DFT results

With r2SCAN+D3(BJ), we obtain for PtZrSSe$_3$ in Cm, no. 8 a volume of 22.6 Å³ per atom.
Calculations on In$_4$PN$_2$Sb in I-4, no. 82 with PBEsol yield a volume of 21.4 Å³ per atom.
Calculations on IrBaS$_2$ in Cmcm, no. 63 with r2SCAN+rVV10 yield a volume of 24.4 Å³ per atom.
With PBEsol, we obtain for CeCs$_2$I$_5$Br in Cm, no. 8 a volume of 43.6 Å³ per atom.
Calculations on Mg$_4$CaBaSb$_4$ in Cmmm, no. 65 (1 + 1 superlattice) with LDA yield a volume of 27.5 Å³ per atom.
With PBEsol, we obtain for BiSnCu$_2$ in P-6m2, no. 187 a volume of 19.7 Å³ per atom.
With PBEsol, we obtain for Zr$_2$B in R-3m, no. 166 a volume of 16.5 Å³ per atom.
Calculations on C15 TaV2 in Fd-3m with PBEsol yield a volume of 14.6 Å³ per atom. When TaV2 (Fd-3m) is measured, the volume is 15.29 Å³/atom (diffraction).
Calculations on tetragonal perovskite TiBaO$_3$ with MS2 (remark: doubtful) yield a volume of 12.7 Å³ per atom. Experiment gives it a volume of 12.86 Å³/atom (diffraction).
With PBEsol, we obtain for CoFe3PdNi in Pm a volume of 11.7 Å³ per atom.
With rigid-ion Morse (force field), we obtain for anatase TiO$_2$ a volume of 11.4 Å³ per atom. In the lab, TiO2 (I41/amd) shows a volume of 11.36 Å³/atom (diffraction).
With HSE06, we obtain for SnPbCdZnK$_2$Rb$_2$ in Cm, no. 8 (1 + 1 superlattice) a volume of 40.2 Å³ per atom.
Calculations on Ca4LaLuGe2N2 in P4/mmm (2 + 2 superlattice) with PBEsol yield a volume of 21.3 Å³ per atom.
Calculations on MnP-type IrSi in Pnma, no. 62 with HSE06 yield a volume of 13.9 Å³ per atom. Measurements on it find a volume of 13.99 Å³/atom (diffraction).
Calculations on Ag$_2$Ca$_2$SrBa in Amm2, no. 38 (1 + 1 superlattice) with MACE-MPA-0 (machine-learned potential) yield a volume of 36.4 Å³ per atom.
Calculations on TiS in P-6m2, no. 187 with GFN1-xTB (tight binding) yield a volume of 15.7 Å³ per atom. As measured, TiS (R-3m) has a volume of 14.86 Å³/atom (diffraction).
With rigid-ion Morse (force field), we obtain for SnGeO$_4$ in Cmmm, no. 65 (1 + 1 superlattice) a volume of 10.6 Å³ per atom.
With MACE-MPA-0 (machine-learned potential), we obtain for FeRu$_2$Sc$_3$ in P4/mmm, no. 123 a volume of 16.4 Å³ per atom.
With SOGGA, we obtain for AgIn3Sb2Se2 in P-4m2 a volume of 30.5 Å³ per atom.
Calculations on Zr3Au2In in P4/mmm with r2SCAN yield a volume of 20.4 Å³ per atom.
Calculations on NiTi$_2$ZrSi$_4$ in Pm, no. 6 with r2SCAN yield a volume of 15.5 Å³ per atom.
Calculations on Ga$_2$Co$_2$Ir$_2$FeHf in P-4m2, no. 115 with PBEsol yield a volume of 13.4 Å³ per atom.
With rev-vdW-DF2, we obtain for Al$_2$SeSBr$_2$ in Pm, no. 6 a volume of 26.1 Å³ per atom.
With PBEsol, we obtain for chalcopyrite CuBSe$_2$ in I-42d, no. 122 a volume of 16.6 Å³ per atom.
With MACE-MPA-0 (machine-learned potential), we obtain for Ba4SbBiO in I4mm a volume of 38.4 Å³ per atom.
With PET-OMat-S (machine-learned potential), we obtain for RuTaSi in P-6m2, no. 187 a volume of 15.0 Å³ per atom.
With PBEsol, we obtain for SnTiS$_4$ in I-4, no. 82 (1 + 1 superlattice) a volume of 25.3 Å³ per atom.
With r2SCAN, we obtain for Mo$_2$AsP in Pmm2, no. 25 (4 + 4 superlattice) a volume of 15.3 Å³ per atom.
With r2SCAN, we obtain for Sn$_4$Pb$_2$S$_4$TeSe in Cm, no. 8 (1 + 1 superlattice) a volume of 29.9 Å³ per atom.
Calculations on GaTi$_2$O in P6$_3$/mmc, no. 194 with r2SCAN yield a volume of 12.7 Å³ per atom.
Calculations on Sn$_2$ZnMgSb$_4$ in I-4, no. 82 (3 + 3 superlattice) with SevenNet-0 (machine-learned potential) yield a volume of 34.3 Å³ per atom.
With r2SCAN+D3(BJ), we obtain for ZnCN$_2$ in R-3m, no. 166 a volume of 10.5 Å³ per atom. As measured, ZnCN2 (I-42d) has a volume of 13.16 Å³/atom (293 K, diffraction).